Calculations on TiRuRhAl in F-43m with r²SCAN-L (remark: doubtful: it includes the strain energy of another functional's geometry) yield a formation energy per atom of -1.0 eV atom⁻¹. Calculations on ruthenium monosulfide in P4/nmm, tetragonal with r²SCAN+rVV10+SOC yield a formation energy per atom of -0.5 eV atom⁻¹. Calculations on Mg2Hg3Zn2Te7 in Cm, monoclinic with AM05 (remark: doubtful: it includes the strain energy of another functional's geometry) yield a formation energy per atom of -0.4 eV atom⁻¹. Calculations on Ba2NiPd3P8 in P-4m2, tetragonal with HSE06 yield a formation energy per atom of -0.8 eV atom⁻¹. With PET-MAD-S 1.6 (machine-learned potential), we obtain for NaLi5Te2F2 in I4/mmm, tetragonal a formation energy per atom of -1.9 eV atom⁻¹. With PBEsol, we obtain for La2Au2Ga in P4/mbm, tetragonal a formation energy per atom of -0.7 eV atom⁻¹. With LDA, we obtain for VNi2Al in P4/mmm, tetragonal (remark: doubtful: it includes the strain energy of another functional's geometry) a formation energy per atom of -0.4 eV atom⁻¹. With PET-OMat-S (machine-learned potential), we obtain for Ag2In2STe2Se in C2, monoclinic a formation energy per atom of -0.4 eV atom⁻¹. With optPBE-vdW, we obtain for Fe6AlGaSi4 in P6/mmm, hexagonal (remark: doubtful: it includes the strain energy of another functional's geometry) a formation energy per atom of -0.3 eV atom⁻¹. Calculations on Y2Ag in P-62m, hexagonal with r²SCAN yield a formation energy per atom of -0.2 eV atom⁻¹. With LDA, we obtain for In5PAs2Sb2 in I-4m2 (remark: doubtful: it includes the strain energy of another functional's geometry) a formation energy per atom of -0.1 eV atom⁻¹. With r²SCAN, we obtain for CdBiS2Cl in C2/m, monoclinic a formation energy per atom of -0.8 eV atom⁻¹. With MACE-MPA-0 (machine-learned potential), we obtain for Au3InGaSb in P21/m, monoclinic a formation energy per atom of -0.1 eV atom⁻¹. With r²SCAN+rVV10, we obtain for GaAl4AsSb4 in Imm2 a formation energy per atom of -0.3 eV atom⁻¹. Calculations on Ta10CoIr in C2/m, monoclinic with r²SCAN yield a formation energy per atom of -0.2 eV atom⁻¹. With PET-OMat-S (machine-learned potential), we obtain for a 2D sheet of Nb4GeSe8 in C2/m, monoclinic (1 layer) (remark: doubtful: it includes the strain energy of another functional's geometry) a formation energy per atom of -0.8 eV atom⁻¹. Calculations on ferroelectric lithium niobate with r²SCAN yield a formation energy per atom of -2.9 eV atom⁻¹. Measurements on LiNbO3 (R3c) find a formation enthalpy of -1342 kJ/mol (rhombohedral, powder, 298 K, oxide melt solution calorimetry with thermochemical cycle). With LDA, we obtain for BaSb2Ga2O7 in R32, rhombohedral (remark: doubtful: it includes the strain energy of another functional's geometry) a formation energy per atom of -2.1 eV atom⁻¹. With MACE-MPA-0 (machine-learned potential), we obtain for HfTa2Si2 in P4/mbm a formation energy per atom of -0.6 eV atom⁻¹. Calculations on a 2D sheet of Sb3AsSe6 in P21/m, monoclinic (1 layer) with r²SCAN+D3(BJ) yield a formation energy per atom of -0.1 eV atom⁻¹. Calculations on SrMg2P2O8 in P-3 with HSE06 yield a formation energy per atom of -2.8 eV atom⁻¹. With BEEF-vdW, we obtain for Ba2ZnAl in R3m, rhombohedral (remark: doubtful: it includes the strain energy of another functional's geometry) a formation energy per atom of -0.2 eV atom⁻¹. With HSE06, we obtain for Na2TiO3 in C2/c a formation energy per atom of -2.6 eV atom⁻¹. In experiments on Na2TiO3 (A), the formation enthalpy is -1576.1 kJ/mol (298 K). Calculations on Ca6Cu2Au in P-31m, trigonal with PET-MAD-S 1.6 (machine-learned potential) yield a formation energy per atom of -0.1 eV atom⁻¹. Calculations on a 2D sheet of Sb2Te5 in C2/m, monoclinic (1 layer) with LDA (remark: doubtful: it includes the strain energy of another functional's geometry) yield a formation energy per atom of 0.2 eV atom⁻¹. With rev-vdW-DF2, we obtain for Sn4Ge4Se7S5 in P1, triclinic a formation energy per atom of -0.4 eV atom⁻¹. With MS1, we obtain for TiCoP in Pnma, orthorhombic (remark: doubtful: it includes the strain energy of another functional's geometry) a formation energy per atom of -1.1 eV atom⁻¹. With r²SCAN+rVV10, we obtain for a 2D sheet of ZrReS4 in C2/m, monoclinic (1 layer) a formation energy per atom of -1.0 eV atom⁻¹. With rev-vdW-DF2, we obtain for HfPtSi in P21/m, monoclinic (remark: doubtful: it includes the strain energy of another functional's geometry) a formation energy per atom of -1.1 eV atom⁻¹. Calculations on ScMo2Al2In2 in Imm2, orthorhombic with MACE-MPA-0 (machine-learned potential) yield a formation energy per atom of -0.1 eV atom⁻¹. Calculations on NaBa4Ta3O12 in Im-3m, cubic with PBEsol yield a formation energy per atom of -3.0 eV atom⁻¹. With r²SCAN, we obtain for Li2UBr6 in C2/m a formation energy per atom of -1.8 eV atom⁻¹.